Simulation summary

## BaS2 in C2/c
DFT-PBEsol results
mean atomic volume: 28 Å³/atom
lab value: volume = 29.04 Å³/atom (diffraction)

## TiTaAl6 in Cmmm, -3% biaxial strain in the (001) plane
DFT-r2SCAN results
calculated bandgap: 0.0 eV

## orthorhombic ordered Zr0.5Hf0.5O2 in Pnc2
WC results
m_e*: 1.23 m₀

## SiC in Pmm2, -1.2% biaxial strain in the (010) plane
DFT-r2SCAN results
mean atomic volume: 10 Å³/atom
lab value: unstrained SiC (24-layer polytype, R3m): volume = 10.37 Å³/atom (diffraction)

## tetragonal dihafnium nitride in P42/mnm
revPBE results
mean density of states in a window of roughly ±0.2 eV centred on E_F: 0.414 states/eV per atom

## HfZr4N5 in C2/m
DFT-PBEsol results
mean atomic volume: 12 Å³/atom

## trigonal Zr8Mo4CN3 in P-3m1
DFT-PBEsol results
ΔH_f: -0.6 eV per atom

## tetragonal RbFe2Bi2 in I4/mmm, AFM stacking of FM (001) layers
DFT-PBEsol results
mean density of states in a window of roughly ±0.4 eV centred on E_F: 0.535 states/eV per atom
highest spin moment of any atom: 2.240 μB

## hexagonal NiAgCu2In2 in P-6m2
MS2 results
remark: doubtful: it includes the strain energy of another functional's geometry
ΔH_f: 0.1 eV per atom

## In2Al5P2Sb5 in Cm
PBE+D4 results
mean atomic volume: 28 Å³/atom

## rhombohedral yttrium monoaluminate in R-3c
DFT-PBE results
total-energy difference E − E_Pm-3m: -104.5 meV per atom

## monoclinic ordered CdS0.25Se0.5Te0.25 in Pm
DFT-PBE results
length of lattice vector a: 7.203 angstrom
lattice parameter b: 4.414 angstrom
c-axis lattice parameter: 7.639 angstrom
density: 5.246 g/cm³
average nearest-neighbor distance: 2.649 angstrom
∠(a, c) of the conventional cell: 90.02 °